Computed values

BaAcGe3 in Fddd, #70
functional: HSE06 hybrid DFT
energy of formation: -0.72 eV per atom

AlB2-type NbB2
functional: r2SCAN meta-GGA
energy of formation: -0.75 eV per atom
experimental value: formation enthalpy -247 kJ/mol (298 K, oxygen bomb calorimetry)

NiFeHTeO6 in Pc
functional: r²SCAN+U
energy of formation: -1.32 eV per atom

ScNbF7 in Imma, #74
functional: HSE06+D3
energy of formation: -3.52 eV per atom

Co5Ge in R32, #155
functional: r2SCAN meta-GGA
energy of formation: 0.04 eV per atom

Cd4Sb2O9 in P-3c1
functional: r2SCAN meta-GGA
energy of formation: -1.44 eV per atom

CsVWO6 in Ima2, #46
functional: HSE06 hybrid DFT
energy of formation: -2.28 eV per atom

pyrite-type FeSe2
functional: r²SCAN+rVV10
energy of formation: -0.32 eV per atom
experimental value: FeSe2 (Pnnm): formation enthalpy -109 kJ/mol (give or take 0.052, at 298 K)

Sr3PbS in Cmcm, #63
functional: r2SCAN meta-GGA
energy of formation: -1.31 eV per atom

WNi3Cu2 in P21/m, #11
functional: r2SCAN meta-GGA
energy of formation: -0.03 eV per atom

MgMoF8 in P4/mcc
functional: r²SCAN+rVV10
energy of formation: -2.87 eV per atom

LiCa2CuSeS2 in R3m, #160
functional: r2SCAN meta-GGA
energy of formation: -1.72 eV per atom